First-principles data

DFT-r2SCAN run on purple plague (AuAl₂) (Fm-3m, no. 225), (111) face, thickness t = 13.9 Å finished: work function φ = 4.4 eV
DFT-PBEsol run on MnZn (Pm-3m), (110) surface, 10.4 Å film finished: work function φ = 4.8 eV
DFT-r2SCAN run on NbWS2Te2, Ta substituting for Nb in a sheet, 25% Ta (remark: doubtful) finished: work function φ = 4.9 eV
DFT-PBE run on Pt2Ga3, (0001) film, about 10 Å thick, with In for the outermost Ga finished: work function φ = 3.6 eV
DFT-PBE run on hexagonal close-packed lutecium (11-20) surface, thickness t = 8.8 Å finished: work function φ = 3.1 eV; vs expt.: Lu (P63/mmc): work function 3.3 eV (experimental value quoted from Michaelson's 1977 compilation)
DFT-PBE run on monoclinic Pd-Ga compound Pd₇Ga₃ (010) surface (C2/m, no. 12), thickness t = 6.2 Å finished: work function φ = 4.6 eV
PBE+D3 run on orthorhombic AlB₂N₂P (100) surface (Imm2, no. 44), thickness t = 7.7 Å finished: work function φ = 4.5 eV
DFT-PBEsol run on tetragonal Co-Pd compound Co₂Pd (110) surface (I4/mmm, no. 139), thickness t = 5.5 Å finished: work function φ = 4.9 eV
DFT-r2SCAN run on 3R-niobium disulphide, ultrathin sheet, 3-layer (remark: doubtful: the result may have an error that comes from the set-up or the analysis) finished: work function φ = 6.2 eV
PBE+D3(BJ) run on orthorhombic tungsten molybdenum telluride WMoTe₄ (Pmn2₁, no. 31), ultrathin sheet, 2-layer (remark: doubtful: the result may have an error that comes from the set-up or the analysis) finished: work function φ = 4.4 eV
DFT-PBEsol run on orthorhombic nickel monogermanide (001) surface (Pnma, no. 62), thickness t = 11.5 Å finished: work function φ = 4.5 eV
DFT (LDA) run on orthorhombic TiNiSi (010) surface (Pnma, no. 62), thickness t = 7.3 Å finished: work function φ = 4.6 eV
DFT (LDA) run on TaMo (Cmmm), (010) surface, 7.0 Å film finished: work function φ = 4.6 eV
DFT-PBE run on hcp cadmium metal (0001) surface, thickness t = 7.9 Å finished: work function φ = 4.0 eV; vs expt.: Cd (hcp (A3), P63/mmc): work function 4.04 eV (photoelectric)
DFT-PBEsol run on monoclinic TaWGe₂Si₂ (100) surface (C2/m, no. 12), thickness t = 4.1 Å finished: work function φ = 4.5 eV
DFT-PBEsol run on SnGeSb₄Te₈, Pb(Sb) (site 3 of 4) in a sheet, Pb doping level: 12.5% (remark: doubtful) finished: work function φ = 4.7 eV